Calculated properties

compound & space group & case & method & calculated band gap E$_{g}$ [eV] & lab value \\
\hline
Al$_{2}$CuTi$_{3}$ & P2/m & - & DFT-HSE06 & 0.0 & - \\
AgIBr$_{2}$ & C2/m & - & DFT-HSE06 & 1.4 & - \\
PbSnO3 & C2/m & (100) surface, 6.3 Å film & DFT-HSE06 & 4.0 & bulk PbSnO3 (Fd-3m): band gap = 2.8 eV (powder, UV-vis diffuse reflectance) \\
AgPrSb$_{2}$ & P4/nmm & - & HSE12 & 0.0 & - \\
BiKSeTe(11$\bar{2}$0) slab & R3m & film thickness 8.7 Å & DFT-r2SCAN & 1.8 & - \\
Mg2RuSn & P63/mmc & (0001) surface, 8.6 Å film & DFT-PBEsol & 0.0 & - \\
Al$_{4}$CuRu & - & (100) film, approximately 12 Å thick & TM & 0.0 & - \\
ordered Cd$_{0.5}$Hg$_{0.5}$S(110) slab & I$\bar{4}$2d & film thickness 8.3 Å & DFT-HSE06 & 2.0 & - \\
CaO2 & Pna21 & (100) surface, 3.5 Å film & DFT-HSE06 & 4.6 & - \\
Cu2GaBS4 & Ama2 & - & HSEsol & 0.9 & - \\
AlB2-type BaGa2 & P6/mmm & - & vdW-DF-C09 & 0.0 & - \\
Cu2O3 & Fdd2 & (110) surface, 11.2 Å film & DFT-PBEsol & 0.0 & - \\
Ni$_{2}$PtSi$_{3}$(11$\bar{2}$0) slab & R3m & film thickness 5.6 Å & DFT-PBEsol & 0.0 & - \\
H2V2O5 & C2/m & - & r2SCAN+D3(BJ) & 0.0 & H2V2O5 (C2/m): optical gap = 1.2 eV (nanostructure, absorption onset from reflectance) \\
Al$_{4}$Cu$_{3}$Ag$_{2}$Ti(010) slab & Cm & film thickness 8.3 Å & r2SCAN+D3(BJ)-ATM & 0.0 & - \\
TiPd4 & I4/m & (110) surface, 4.4 Å film & DFT-r2SCAN & 0.0 & - \\